Simulation summary

Calculations on intermetallic Ta2Ni7Ga3 (P-3m1) with r²SCAN yield an average volume per atom of 12.4 A^3/atom. With r²SCAN, we obtain for intermetallic HfCuSn (P6_3mc) an average volume per atom of 18.4 A^3/atom. With r²SCAN+U, we obtain for cesium dititanate (Fdd2) an average volume per atom of 21.9 A^3/atom. With r²SCAN, we obtain for calcium gallium nitride (CaGa2N2) (R-3m) an average volume per atom of 13.2 A^3/atom. Calculations on RbBSe3 (Cc) with PBE yield an average volume per atom of 29.0 A^3/atom. When RbBSe3 (P21/c) is measured, the volume is 26.77 Å³/atom (diffraction). Calculations on Ti2Al5Si (P4/mmm) with PBE yield an average volume per atom of 15.5 A^3/atom. With r²SCAN, we obtain for Tl2CrVCl6 (C2) an average volume per atom of 25.6 A^3/atom. With r²SCAN, we obtain for titanium tungsten cobalt silicide (TiWCo2Si2) (I-42d) an average volume per atom of 13.9 A^3/atom.